Simulation summary

Experiment gives NaBiO3 (R-3) a density of 6.5 g/cm³ (given as relative density) and a = 5.567, c = 15.989 Å (diffraction). Calculations on ilmenite NaBiO<sub>3</sub> with r2SCAN yield a density of 6.495 g/cm³, a mean distance to the nearest neighbour of 2.149 Å, a lattice constant a of 5.597 Å, a lattice constant c of 15.83 Å and a mean distance from Bi to its 6 nearest neighbours of 2.127 Å.